With r2SCAN meta-GGA, we obtain for SrGeTeO6 (P312) an E_f of -2.0 eV atom⁻¹.
Calculations on K5Br7 (C2/m) with r²SCAN+rVV10 yield an E_f of -1.6 eV atom⁻¹.
Calculations on RbCu3Cl4 (R32) with r²SCAN+rVV10 yield an E_f of -1.0 eV atom⁻¹.
In the lab, MgSb2O6 (P42/mnm) shows a formation enthalpy of -1733 kJ/mol (at 298 K, from the Gibbs energy and entropy). Calculations on magnesium antimonate (P-31m) with DFT (PBE) yield an E_f of -1.7 eV atom⁻¹.
With r2SCAN meta-GGA, we obtain for NbMoSn (Cmcm) an E_f of 0.0 eV atom⁻¹.
Calculations on LaCu2N2 (I-4m2) (no spin) with r2SCAN meta-GGA yield an E_f of -0.4 eV atom⁻¹.
Calculations on Cs4RbVO4 (I41/a) with r²SCAN+rVV10 yield an E_f of -1.8 eV atom⁻¹.
Calculations on Ge2SiH (P-1) with r²SCAN+rVV10 yield an E_f of 0.0 eV atom⁻¹.
With DFT (PBEsol), we obtain for Li3Au2Ga3 (P-4m2) an E_f of -0.5 eV atom⁻¹.
Calculations on Au2Ga2Sn (I4/mmm) with r2SCAN meta-GGA yield an E_f of -0.1 eV atom⁻¹.
With r2SCAN meta-GGA, we obtain for ZrNbN2 (R-3m) an E_f of -1.5 eV atom⁻¹.
Calculations on Rh2UO6 (P-31m) with r²SCAN+rVV10 yield an E_f of -1.9 eV atom⁻¹.